Task: estimate the DFT-PBEsol result for AsGa3P2 in P3m1.
Answer: calculated largest energy gap near the Fermi level 1.181 eV and calculated energy gap between occupied and unoccupied states 1.181 eV

Task: estimate the DFT-PBEsol result for Te substituting for Sb in Hf4CoIr3Sb4 in P-43m (1 in 8).
Answer: calculated largest energy gap near the Fermi level 1.052 eV and calculated energy gap between occupied and unoccupied states 0.000 eV

Q: What does DFT-PBE give for InN3Sc2 in P-3m1?
A: The calculated largest energy gap near the Fermi level is 0.468 eV and the calculated energy gap between occupied and unoccupied states is 0.468 eV.

Task: estimate the PBE0 result for scheelite strontium tungstate.
Answer: calculated largest energy gap near the Fermi level 6.794 eV and calculated energy gap between occupied and unoccupied states 6.794 eV

Task: estimate the DFT-PBEsol result for Pb2SnTiO6 in R3m.
Answer: calculated largest energy gap near the Fermi level 2.571 eV and calculated energy gap between occupied and unoccupied states 2.571 eV

Q: What does DFT-HSE06 give for a neutral native O interstitial (O_i) in BaSrTi2O6 (BST50) in Cm (periodic cell with 30 atoms)?
A: The calculated largest energy gap near the Fermi level is 3.504 eV and the calculated energy gap between occupied and unoccupied states is 3.504 eV.
Experiment gives Ba0.5Sr0.5TiO3 (alloy, Pm-3m) an optical gap of 3.2 eV (film, spin-coated at 8000 rpm on Si, annealed at 850 C, Tauc plot from reflectance).

Q: What does mBJ give for a neutral native Si interstitial (Si_i) in hexagonal diamond silicon in P63/mmc (periodic cell with 36 atoms)?
A: The calculated largest energy gap near the Fermi level is 0.783 eV and the calculated energy gap between occupied and unoccupied states is 0.000 eV.
Experiment gives undoped Si (4H, P63/mmc) an optical gap of 1.2 eV (single crystal).

Task: estimate the HSE06@PBE result for MgGeO3 (magnesium metagermanate) in Cm.
Answer: calculated largest energy gap near the Fermi level 2.004 eV and calculated energy gap between occupied and unoccupied states 2.004 eV
Experimentally, MgGeO3 (Pbca) has an optical gap of 5.68 eV (polycrystal, 295 K, diffuse reflectance).